First-principles data

At the WC level, PdIn in Pm$\bar{3}$m shows a density of states within about 0.2 eV of the Fermi energy of 0.367 states/eV per atom and a ⟨v$_{F}$⟩ of 9.581 10⁵ m/s.

According to CAM-B3LYP, Ga6Al2Se5S3 in P3m1 (at 2 GPa) has a computed VBM–CBM gap of 4.29 eV.

At the DFT-PBEsol level, Ti$_{4}$CoNi$_{3}$ in Cm shows a density of states within about 0.4 eV of the Fermi energy of 0.860 states/eV per atom.

According to WC, NbMoRuPt in F$\bar{4}$3m has a density of states within about 0.2 eV of the Fermi energy of 1.103 states/eV per atom and a ⟨v$_{F}$⟩ of 3.246 10⁵ m/s.

At the DFT-r2SCAN level, PtPdPb$_{4}$ in P4/mmm shows a ΔH$_{f}$ of -0.22 eV/atom.

According to PET-OMAD-S (machine-learned potential), BaAgGa$_{2}$ in Cmcm (remark: without LO-TO splitting) has an ω$_{max}$(Γ) of 176 1/cm.

According to non-SCC DFTB (tight binding), beta-cristobalite silica in I$\bar{4}$2d (biaxially strained by -2.4% in the (100) plane) has an average volume per atom of 13.4 A^3/atom. In the lab, unstrained SiO2 (P3121) shows a volume of 12.56 Å³/atom (diffraction).

According to LAK, Ni2SnSb in P-6m2 (+0.75% biaxial strain in the (11-20) plane) has a density of states within about 0.2 eV of the Fermi energy of 0.513 states/eV per atom, a ⟨v$_{F}$⟩ of 6.341 10⁵ m/s, an elastic strain energy of 1.269 meV atom⁻¹ and a mean in-plane stress σ$_{∥}$ (positive = tensile) of 1.230 GPa.

According to PBEsol+DMFT, Ru$_{3}$Co$_{5}$ in Pmm2 has a maximum long-time d-shell magnetic moment in the paramagnetic phase of 0.691 μ_B, a largest unscreened (instantaneous) d-shell local moment of 1.612 μ_B and a quasiparticle mass renormalisation of 1.723.

According to PET-OMat-S (machine-learned potential), Rh$_{4}$Ir in R$\bar{3}$m (remark: without LO-TO splitting) has an ω$_{max}$(Γ) of 227 1/cm.

At the DFT-r2SCAN level, Ba3Nb2TiO9 in P-3m1 (at 5 GPa) shows a cell parameter a of 5.701 Å, a length of lattice vector c of 6.986 Å, a ρ$_{calc}$ of 6.667 g cm⁻³, an average nearest-neighbor distance of 2.179 Å, a minimum distance from O to its nearest neighbors of 2.005 Å and a d$_{max}$ from O to its first coordination shell of 2.035 Å.

According to G0W0+BSE, HgSnF$_{6}$ in R$\bar{3}$ has a binding energy E$_{bind}$ of the lowest momentum-direct exciton of 1.182 eV and a n at 589 nm including e–h interaction of 1.558.